Computed values

| compound | symmetry | theory | remark | result | measured |
|---|---|---|---|---|---|
| Hf3Ni2Cu4 | P-62m | DFT-r2SCAN | - | electrons per atom (filled shells, Hf 5d) 3.2; band centre from the Fermi level (filled shells, Hf 5d) -2.60 eV; electrons per atom (filled shells, Ni 3d) 8.8; band centre from the Fermi level (filled shells, Ni 3d) -2.45 eV; electrons per atom (filled shells, Cu 3d) 9.7; band centre from the Fermi level (filled shells, Cu 3d) -3.35 eV | - |
| Na2Pb3S4 | C2/m | r²SCAN+rVV10 | - | volume 27 Å³/atom | - |
| Zr8MoSn2 | Immm | DFT-r2SCAN | - | mean Bader charge (Zr) 0.66 e; mean Bader charge (Mo) -1.86 e; mean Bader charge (Sn) -1.72 e | - |
| LaAuIn4 | Cmcm | DFT-r2SCAN | metallic, and in good metals electrons carry most of the heat | bulk over shear modulus 3.07; longitudinal sound speed 3.27 km/s; transverse sound speed 1.56 km/s; mean sound speed 1.75 km/s; Debye temperature 178 K; minimum lattice thermal conductivity 0.41 W/(m K) | - |
| SrNi12B6 | R-3m | DFT-r2SCAN | - | volume 10 Å³/atom | volume = 10.42 Å³/atom (diffraction) |
| Ti5MoAl2 | I4/mmm | DFT-r2SCAN | - | shear modulus 63.3 GPa; Young's modulus 163 GPa; Poisson ratio 0.29; density 4.92 g/cm³; hydrostatic bulk modulus 129 GPa; universal anisotropy index 0.21 | - |
| Mn2AuN | P63/mmc | DFT-r2SCAN | - | field gradient Vzz (Mn) -2.13 ×10²¹ V/m²; field gradient's asymmetry (Mn) 0.49; quadrupole coupling size (Mn) 17.0 MHz; highest NQR line (Mn) 4.88 MHz; field gradient Vzz (N) 0.62 ×10²¹ V/m²; field gradient's asymmetry (N) 0.91 | - |
| Ag2Ga2Bi | P4/mbm | DFT-r2SCAN | - | volume 21 Å³/atom | - |
| Ba2CuAsP | Pmmn | r²SCAN+rVV10 | - | nearest neighbours (Cu–P) 2.31 Å; nearest neighbours (Cu–As) 2.36 Å; nearest neighbours (Ba–P) 3.33 Å | - |
| Y7C2NI12 | P-1 | DFT-HSE06 | - | calculated band gap 1.7 eV | - |
| Fe3Rh | P4/mmm | DFT-r2SCAN | - | absorption of a small sphere in water (400 to 700 nm) 13 μm²/μm³; absorption of a small sphere in water (700 to 1350 nm) 5.0 μm²/μm³ | - |
| CsK2CeBr8 | P2/m | r²SCAN+rVV10 | - | unscreened plasma energy of free electrons 2.06 eV; least unscreened plasma energy over polarisations 0.00 eV; lowest plasmon 1.63 eV; interband onset 1.74 eV; width of clear window above plasmon 0.10 eV; sunlight absorbed by an opaque piece 77 % | - |